Simulation summary

compound, space group, case, lab value, functional, remark, result
YPt₂InP, P4/nmm, pressurized to 5 GPa, -, PBEsol, -, DOS within ~0.2 eV of E_F 0.607 states/eV per atom
ordered FeS₀.₂₅Te₀.₇₅, Pmm2, "(100) in-plane biaxial strain of +2%, no out-of-plane cell relaxation", -, BLYP, doubtful: it relaxed to a cell whose proportions differ from the given one's by over 8%, DOS within ~0.2 eV of E_F 0.882 states/eV per atom; spin polarisation near the Fermi level -9.68 %; highest spin magnetic moment among all atomic sites 2.817 μ_B; elastic strain energy 18.19 meV per atom; avg. in-plane stress (+ = tension) 1.579 GPa
double perovskite Ba2FeMoO6, Fm-3m, -, "ordered moment 4.1 μB (for Fe, give or take 0.1, at 10 K, by neutron diffraction, on a powder)", LDA, -, DOS within ~0.2 eV of E_F 0.201 states/eV per atom; spin polarisation near the Fermi level -99.99 %; highest spin magnetic moment among all atomic sites 3.698 μ_B
MoReS₄, P-6m2, -, -, rSCAN, -, DOS within ~0.2 eV of E_F 0.557 states/eV per atom
CoNiB₂, P2₁/m, -, -, r2SCAN, -, DOS within ~0.2 eV of E_F 0.435 states/eV per atom
HfTiN2, P4/mmm, "+1% biaxial strain in the (100) plane, other dimensions held", -, PBEsol, -, DOS within ~0.2 eV of E_F 0.405 states/eV per atom; Fermi velocity averaged over the Fermi surface 7.477 10⁵ m/s; elastic strain energy 4.404 meV per atom; avg. in-plane stress (+ = tension) 6.676 GPa
FeNbSe₄, P-6m2, "(0001) in-plane biaxial strain of +2.4%, no out-of-plane cell relaxation", -, r2SCAN, -, DOS within ~0.2 eV of E_F 0.670 states/eV per atom; spin polarisation near the Fermi level 0.23 %; highest spin magnetic moment among all atomic sites 2.655 μ_B
TiAl3N4, Pm-3m, on the lattice of TiGa3N4, -, PBE, -, DOS within ~0.2 eV of E_F 0.222 states/eV per atom; spin polarisation near the Fermi level 7.95 %; highest spin magnetic moment among all atomic sites 0.163 μ_B
Fe₃Co₂Pt, P-3m1, -, -, PBE, -, DOS within ~0.2 eV of E_F 1.088 states/eV per atom; spin polarisation near the Fermi level -74.01 %; highest spin magnetic moment among all atomic sites 2.849 μ_B
ordered Hf₀.₂₅Ti₀.₇₅Si, Pm, -, -, revPBE, -, DOS within ~0.2 eV of E_F 0.312 states/eV per atom
ordered Si₀.₅Ge₀.₁₂₅Sn₀.₃₇₅, Cmm2, (001)-plane biaxial strain: +0.8%, -, rev-vdW-DF2, -, DOS within ~0.2 eV of E_F 0.031 states/eV per atom
CsCl-type RuSi, Pm-3m, (001)-plane biaxial strain: +2%, -, r2SCAN, doubtful, DOS within ~0.2 eV of E_F 0.131 states/eV per atom
La2AlGaSe6, P4/mmm, -, -, AM05, -, DOS within ~0.2 eV of E_F 0.256 states/eV per atom
MgO2, P42/mnm, -, -, PBEsol, -, DOS within ~0.2 eV of E_F 1.625 states/eV per atom
Ti₂TaNbRu₄, P4/mmm, (001)-plane biaxial strain: +1%, -, PBEsol, doubtful, DOS within ~0.2 eV of E_F 0.831 states/eV per atom
MoNbS₂Se₂, P3m1, -, -, LDA, -, DOS within ~0.2 eV of E_F 0.463 states/eV per atom
Ta₃Sn, Pm-3n, "(001) in-plane biaxial strain of +2.4%, no out-of-plane cell relaxation", -, PBEsol, -, DOS within ~0.2 eV of E_F 1.115 states/eV per atom; elastic strain energy 26.11 meV per atom; avg. in-plane stress (+ = tension) 9.499 GPa
FeNi₃Si₄, R3, -, -, PBEsol, -, DOS within ~0.2 eV of E_F 0.381 states/eV per atom
Hf₂Au, I4/mmm, (001)-plane biaxial strain: +4.5%, -, LDA, -, DOS within ~0.2 eV of E_F 0.608 states/eV per atom; Fermi velocity averaged over the Fermi surface 3.536 10⁵ m/s
D022 VAl₃, -, -, -, PBEsol, -, DOS within ~0.2 eV of E_F 0.211 states/eV per atom; Fermi velocity averaged over the Fermi surface 2.153 10⁵ m/s
NiFe, Pm-3m, -, "Fe0.5Ni0.5 (alloy, Fm-3m): ordered moment 2.54 μB (single crystal, for Fe, 300 K, disordered, neutron scattering)", r2SCAN, -, DOS within ~0.2 eV of E_F 1.299 states/eV per atom; Fermi velocity averaged over the Fermi surface 3.146 10⁵ m/s; spin polarisation near the Fermi level -78.82 %; highest spin magnetic moment among all atomic sites 3.118 μ_B
SiC, Pmma, pressurized to 2 GPa, -, RPBE, -, DOS within ~0.2 eV of E_F 0.195 states/eV per atom; Fermi velocity averaged over the Fermi surface 8.125 10⁵ m/s
TiHfCN, P4/mmm, -, -, r2SCAN, -, DOS within ~0.2 eV of E_F 0.277 states/eV per atom; Fermi velocity averaged over the Fermi surface 7.085 10⁵ m/s
AgRu₃Si₂, P6/mmm, -, -, PBEsol, doubtful, DOS within ~0.2 eV of E_F 1.090 states/eV per atom
Ta₂Be, I4/mcm, keeping the Ta₂Si lattice, -, PBE, -, DOS within ~0.2 eV of E_F 0.666 states/eV per atom
YO, F-43m, -, -, PBE, -, DOS within ~0.2 eV of E_F 0.760 states/eV per atom; Fermi velocity averaged over the Fermi surface 3.926 10⁵ m/s
Ta2WMoP4, Pmm2, -0.5% uniaxial strain along [100], -, SCAN, -, DOS within ~0.2 eV of E_F 0.426 states/eV per atom
Ge5Si2C3, Cm, -, -, PBEsol, -, DOS within ~0.2 eV of E_F 0.287 states/eV per atom
ZrAs, Fm-3m, -, -, PBE, -, DOS within ~0.2 eV of E_F 0.521 states/eV per atom; Fermi velocity averaged over the Fermi surface 7.112 10⁵ m/s
hexagonal diamond Sn, -, -, -, LAK, -, DOS within ~0.2 eV of E_F 0.023 states/eV per atom
L12 MnZn₃, Pm-3m, -, "MnZn3 (α): ordered moment 2.5 μB (for Mn, neutron diffraction)", PBEsol, not the ground state, DOS within ~0.2 eV of E_F 0.584 states/eV per atom; Fermi velocity averaged over the Fermi surface 4.840 10⁵ m/s; spin polarisation near the Fermi level -28.03 %; highest spin magnetic moment among all atomic sites 2.852 μ_B
BaAl₄Si₃, P4/mmm, -, -, r2SCAN+D3(BJ), -, DOS within ~0.2 eV of E_F 0.353 states/eV per atom